Simulation summary

formula, space group, system, theory, atomic volume [Å3/atom], lab value
Hg₂ZnSeTe₂, P3m1, -, Stillinger-Weber (force field), 29.6, -
gallium orthovanadate (GaVO₄), I4₁/amd, -, MS2, 11.5, -
CaScCuS₃, Cmcm, -, MACE-MPA-0 (machine-learned potential), 19.1, -
ScCrW4, Cm, at 1.5 GPa, DFT (r2SCAN), 15.7, -
Sm₂Mn₂In, P4/mbm, -, DFT-PBE, 23.0, -
bcc aluminium, -, under 10 GPa, OFR2, 14.6, Al (Fm-3m) at ambient pressure: volume = 16.60 Å³/atom (diffraction)
GeSi₅, C222, "biaxial ε∥ = -1.5%, (001) plane", DFT-PBEsol, 20.1, -
In₄Al₃Sb₂As₅, R3m, "biaxial ε∥ = -1.6%, (101̄0) plane", PET-OMat-S (machine-learned potential), 28.2, -